## ZnTe in F-43m
DFT-PBEsol results
remark: doubtful
mean electronic relative permittivity: 9.135
expt.: electronic permittivity 7.28 (sphalerite)

## MnP-type palladium monogermanide, (010) face, slab thickness = 5.4 Å
DFT-PBEsol results
work function: 4.5 eV

## Hg2InGa3Se8 in C2
PET-OMat-S (machine-learned potential) results
formation energy: -0.5 eV/atom

## rocksalt gadolinium nitride
DFT-PBE results
highest zone-centre vibration of the computed cell: 371.4 cm⁻¹
largest spin moment on one atom: 6.806 μB
expt.: GdN (Fm-3m): ordered moment 7 μB (film, 79.4 nm, for Gd, SQUID saturation magnetisation)

## In3AsSb2 in P-3m1, neutral As-on-In antisite (next to 6 Sb), 24-atom cell
DFT-PBEsol results
mean outward shift of the defect site's first shell of neighbours: -0.089 Å
largest shift of a host atom: 0.093 Å

## Ga3InAs4 in Cm
DFT-HSE06 results
calculated widest gap near the Fermi level: 0.770 eV
calculated gap between filled and empty levels: 0.770 eV
expt.: In0.25Ga0.75As (alloy, F-43m): band gap 1.18 eV (film, strained on GaAs, optical measurement)

## TlNaO2 in R-3m
PBE+D3(BJ) results
calculated widest gap near the Fermi level: 0.697 eV
calculated gap between filled and empty levels: 0.697 eV

## cerium hexaboride in Pm-3m
PET-OMat-S (machine-learned potential) results
volume: 10 Å³/atom
expt.: volume 10.16 Å³/atom (338 K, diffraction)

## Y4Sb2S3 in P-6m2, germanium-for-antimony substitution (site 1 of 2), 16.7% Ge doping
DFT-PBEsol results
remark: doubtful
net spin moment of the cell: 0.258 μB
largest spin moment on one atom: 0.051 μB

## MgCd2ZnTe4 in I-4
HSE06@PBE results
calculated band gap: 2.0 eV

## Al5P2As3 in R3m, (11-20) face, slab thickness = 4.0 Å
DFT-r2SCAN results
electron affinity: 3.6 eV

## LiAg2Ga in Fm-3m
DFT-PBEsol results
lattice constant a: 6.252 Å
density: 7.949 g/cm³
mean distance to the nearest neighbour: 2.707 Å
shortest distance between two atoms: 2.707 Å

## Ga3PAsSb in Cm, (010) face, slab thickness = 6.2 Å
PBE+D3(BJ) results
ionization potential: 5.0 eV

## SnGeO4 in Pc, aluminum-for-germanium substitution, 1 out of 4
DFT-r2SCAN results
remark: doubtful
substitution energy: -0.8 eV

## MoW2S5Se in Cm
PBE+D3(BJ) results
hole mass (harmonic mean over directions): 0.790 m_e

## osmium in P63/mmc, silver on a lattice site, 2.78% Ag doping, +1.5% biaxial strain in the (0001) plane
DFT-r2SCAN results
density of states within about 0.4 eV of the Fermi level: 0.566 states/eV per atom

## wurtzite AlP in P63mc, (10-10) surface, 13.3 Å film
PBE+D3 results
electron affinity: 3.9 eV

## Sn2CaSrO6 in Fm-3m
rigid-ion Morse (force field) results
bulk modulus: 157 GPa

## NbTa3Al4Te16, isolated sheet
DFT-PBE results
density of states within about 0.4 eV of the Fermi level: 0.367 states/eV per atom

## LaNaTe2 in R-3m, (10-10) face, slab thickness = 5.3 Å
vdW-DF-C09 results
remark: doubtful: it includes the strain energy of another functional's geometry
surface energy: 0.7 J/m2

## NbLi4KO5 in P-1
DFT-PBEsol results
lattice constant a: 5.762 Å
lattice constant b: 5.890 Å
lattice constant c: 8.177 Å
density: 3.351 g/cm³
mean distance to the nearest neighbour: 1.985 Å
mean distance from Nb to its 5 nearest neighbours: 1.960 Å
expt.: a = 8.169, b = 5.922, c = 5.897 Å (single crystal, X-ray diffraction, on the paper's own axes)

## boron arsenide in P-6m2, isolated sheet, 1 layer thick
HSE06@PBE results
calculated smallest direct gap: 1.186 eV
expt.: bulk BAs (zinc blende, F-43m): smallest direct gap 4.12 eV (300 K, spectroscopic ellipsometry)

## InNaF4 in R-3m
DFT-PBE results
elastic constant C33: 79.59 GPa
elastic constant C44: 30.19 GPa
Poisson's ratio (Hill average): 0.329
longitudinal speed of sound in a polycrystal: 4.558 km/s
transverse speed of sound in a polycrystal: 2.303 km/s
elastic Debye temperature: 323.7 K

## Al3InN4 in Pm-3m, neutral Al-on-In antisite, 32-atom cell, from the pure elements
DFT-PBEsol results
formation energy: -4.9 eV